- magnesium zinc selenide MgZnSe2 (space group R3m), (11-20) facet, film 12.4 angstroms in thickness: PBE valence band maximum below the vacuum level 5.93 eV
- Y3C2I (space group P-3m1), (11-20) facet, film 5.6 angstroms in thickness: r2SCAN valence band maximum below the vacuum level 2.91 eV
- clausthalite (lead(II) selenide), (110) facet, film 8.8 angstroms in thickness: r²SCAN+rVV10 valence band maximum below the vacuum level 4.81 eV
- disodium acetylide (NaC) (space group I4_1/acd), (110) facet, film 11.9 angstroms in thickness: PBEsol valence band maximum below the vacuum level 4.94 eV
- rutile TiO2 (space group P42/mnm), (100) surface, 7.0 Å film: PBE valence band maximum below the vacuum level 7.76 eV; vs measured: TiO2 (P42/mnm): ionisation energy = 8 eV ((110) face)
- gallium orthophosphate (GaPO4) (space group I-4), (100) facet, film 9.9 angstroms in thickness: SCAN valence band maximum below the vacuum level 8.90 eV
- NaCoOTe (space group R3m), (11-20) surface, 4.9 Å film: r2SCAN (remark: doubtful: the cells may differ in a second way, such as a distortion that only some of them made, so their differences needn't come from the stated change) valence band maximum below the vacuum level 4.12 eV
- gallium aluminum phosphide GaAlP2 (space group P3m1), (11-20) facet, film 7.8 angstroms in thickness: LAK valence band maximum below the vacuum level 6.09 eV
- AlInPAs (space group Pm), (010) facet, film 18.4 angstroms in thickness: PBE0@PBE valence band maximum below the vacuum level 5.93 eV
- tungsten disulphide (WS2) (space group P6_3/mmc), ultrathin sheet, thickness of 2 layers: r2SCAN valence band maximum below the vacuum level 5.45 eV; vs measured: WS2 (R3m): ionisation energy = 5.74 eV (film, 1 layer)
- AgGaNBr (space group R3m), (11-20) surface, 10.0 Å film: r²SCAN+D3(BJ)-ATM+SOC valence band maximum below the vacuum level 6.43 eV
- 2H-MoTe2 (space group P63/mmc), sheet, 3 layers: LDA valence band maximum below the vacuum level 4.98 eV; vs measured: MoTe2 (P63/mmc): ionisation energy = 4.9 eV ((0001) face, photoemission)
- rock-salt caesium fluoride (space group Fm-3m), (110) facet, film 17.1 angstroms in thickness: PBE+D3 valence band maximum below the vacuum level 4.51 eV
- tin monocarbide (SnC) (space group P6_3mc), (10-10) facet, H-terminated 12.3 Å slab: PBE valence band maximum below the vacuum level 4.47 eV
- magnesium silicon nitride (MgSiN2) (space group R3m), (11-20) facet, film 6.2 angstroms in thickness: PBE+D3(BJ) valence band maximum below the vacuum level 4.96 eV
- Ga2InPAs2 (space group P3m1), (11-20) facet, film 6.2 angstroms in thickness: r2SCAN valence band maximum below the vacuum level 5.33 eV